We ran HISS on rhombohedral Hf3Al2B4 (R32) (+1.6% axial strain in the [1-100] direction) and found that its calculated energy band gap is 0.00 eV.

We ran AM05 on monoclinic Au3Co2NiO6 (C2/m) (remark: not the ground state) and found that its average DOS within approximately ±0.4 eV of the Fermi level is 0.461 states/eV per atom, its spin polarization ratio near the Fermi energy is 26.32 % and its largest atomic spin magnetic moment is 0.815 Bohr magnetons.

We ran DFT (LDA) on chalcopyrite ZnGeAs2 (I-42d) (+3.6% biaxial strain in the (110) plane) and found that its atomic volume is 22.9 A^3/atom. As measured, unstrained ZnGeAs2 (I-42d) has a volume of 22.40 Å³/atom (diffraction).

We ran DFT-PBEsol on orthorhombic Zn2N (Pnnm) and found that its average DOS within approximately ±0.2 eV of the Fermi level is 0.378 states/eV per atom, its Voigt–Reuss–Hill shear modulus is 21.74 GPa, its E_Hill is 61.65 GPa, its Poisson's ratio from the Hill-averaged bulk and shear moduli is 0.418, its speed of sound (longitudinal, polycrystalline) is 4.797 km/s and its polycrystalline shear wave velocity is 1.804 km/s.

When monoclinic LiCuGa2Se3S (Cm) is calculated with DFT (r2SCAN), the largest normal-mode wavenumber at the simulation cell's Brillouin-zone center is 413.2 cm-1 and the ΔH_mix relative to LiCuGa2Se4 (I-42m) and LiCuGa2S4 (I-42m) is 3.180 meV/atom.

When orthorhombic ZnV2O6 (Amm2) (+2% biaxial strain in (001), no Poisson relaxation) is calculated with DFT (r2SCAN), the strain energy is 7.680 meV/atom and the mean in-plane stress σ_∥ (positive = tensile) is 3.991 GPa.

We ran hybrid DFT (HSE06) on TlMgGaCl6 (P312) and found that its calculated energy band gap is 4.58 eV.

When trigonal GaAl2N3 (P-3m1) is calculated with DFT (r2SCAN), the calculated energy band gap is 3.59 eV. In the lab, GaAl2N3 (alloy, P63mc) shows a band gap of 4.87 eV (film, optical transmittance and reflectance).

We ran DFT-PBEsol on rhombohedral B2NP (R3m) (+1.5% (0001) biaxial strain) and found that its atomic volume is 8.9 A^3/atom.

We ran hybrid DFT (HSE06) on Fr3Cs3H2F4 (C2/m) and found that its calculated direct band gap is 3.950 eV.

We ran PET-MAD-S 1.6 (machine-learned potential) on rhombohedral B2AsSb (R3m) (+3% axial strain in the [1-100] direction) and found that its atomic volume is 16.2 A^3/atom.

We ran DFT-PBEsol on rhombohedral CaLaPTe (R3m) and found that its C13 is 37.59 GPa, its C33 is 83.08 GPa, its C44 is 40.14 GPa, its Poisson's ratio from the Hill-averaged bulk and shear moduli is 0.251, its speed of sound (longitudinal, polycrystalline) is 4.506 km/s and its polycrystalline shear wave velocity is 2.600 km/s.

We ran SCAN+rVV10 on tetragonal CaRhGeSi2 (I4mm) and found that its atomic volume is 17.5 A^3/atom.

When orthorhombic Mg4Sc4ZnCu (Cmmm) is calculated with SevenNet-l3i5 (machine-learned potential) (remark: doubtful: it relaxed to a cell whose proportions differ from the given one's by over 8%; without LO-TO splitting), the highest phonon wavenumber at q = 0 (without LO–TO splitting) is 218 cm-1.

We ran DFT-PBEsol on orthorhombic MgCdHgS3 (Imm2) and found that its m_h* (harmonic average over directions) is 0.328 mₑ, its Voigt–Reuss–Hill shear modulus is 16.98 GPa, its E_Hill is 46.52 GPa, its Poisson's ratio from the Hill-averaged bulk and shear moduli is 0.369 and its speed of sound (longitudinal, polycrystalline) is 4.064 km/s.

We ran DFT-PBEsol on triclinic RbGaBr2Cl (P-1) (remark: doubtful) and found that its m_h* (harmonic average over directions) is 1.807 mₑ.

We ran DFT (r2SCAN) on hexagonal RbVCl3 (P6_3/mmc) (same cell size and shape as CsVCl3) and found that its largest atomic spin magnetic moment is 2.623 Bohr magnetons. When unstrained RbVCl3 (P63/mmc) is measured, the ordered moment is 2.3 μB (for V, extrapolated to 0 K).

When trigonal SrVZnF6 (P312) is calculated with hybrid DFT (HSE06), the calculated energy band gap is 2.80 eV.

We ran SevenNet-0 (machine-learned potential) on CuAl4GaO8 (R3m) and found that its atomic volume is 9.8 A^3/atom.

When monoclinic Ba3SrBi2In2S10 (Cm) is calculated with DFT (r2SCAN), the m_h* (harmonic average over directions) is 0.793 mₑ, the largest normal-mode wavenumber at the simulation cell's Brillouin-zone center is 344.7 cm-1 and the ΔH_mix relative to Ba2BiInS5 (Cmc21) and Sr2BiInS5 (Cmc21) is 0.401 meV/atom.

We ran Stillinger-Weber (force field) on tetragonal ordered Hg0.2Zn0.8Te (I-4m2) (under 6 GPa) and found that its atomic volume is 26.7 A^3/atom.

When SrPb2O2I2 (C2/m) is calculated with hybrid DFT (HSE06), the calculated energy band gap is 3.29 eV.

When cubic TiMo3CN3 (Pm-3m) (same cell size and shape as TiNb3CN3) is calculated with DFT (LDA), the average DOS within approximately ±0.2 eV of the Fermi level is 0.626 states/eV per atom.

We ran SCAN on tetragonal AgNiP (P4/nmm) and found that its calculated energy band gap is 0.00 eV.

When In3Ga3As4Sb2 (P3m1) is calculated with DFT-PBEsol, the atomic volume is 27.4 A^3/atom.

We ran HISS+SOC on rhombohedral Ga3Al3B2As8 (R3m) (same cell size and shape as Ga3Al3B2P8) and found that its calculated energy band gap is 1.17 eV.

We ran DFT (LDA) on rhombohedral Y2SiBr2 (R-3m) and found that its average DOS within approximately ±0.2 eV of the Fermi level is 0.179 states/eV per atom, its Voigt–Reuss–Hill shear modulus is 15.52 GPa, its E_Hill is 40.01 GPa, its C11 is 68.32 GPa, its C12 is 26.55 GPa and its C13 is 16.55 GPa.

We ran PET-OMat-S (machine-learned potential) on tetragonal AgIn5S4Se4 (P-42m) and found that its Voigt–Reuss–Hill shear modulus is 13.46 GPa, its E_Hill is 34.42 GPa, its C11 is 38.95 GPa, its C12 is 24.48 GPa, its C13 is 18.36 GPa and its C33 is 34.61 GPa.

When tetragonal Al2BAs3 (I-4m2) is calculated with hybrid DFT (HSE06), the calculated direct band gap is 1.636 eV.

We ran DFT (r2SCAN) on monoclinic LuInF4 (C2/c) and found that its atomic volume is 17.8 A^3/atom.

When antifluorite Mg2C (+3% (001) biaxial strain) is calculated with r2SCAN+D4, the lowest optical-branch frequency at the BZ center (negative for an imaginary mode) is 344.4 cm-1, the ⟨ε_∞⟩ is 8.203 and the static refractive index n(0) averaged over directions is 2.864.

We ran DFT (r2SCAN) on zinc-blende CdTe (-1% (110) biaxial strain) and found that its atomic volume is 34.9 A^3/atom. As measured, unstrained CdTe (F-43m) has a volume of 34.01 Å³/atom (diffraction).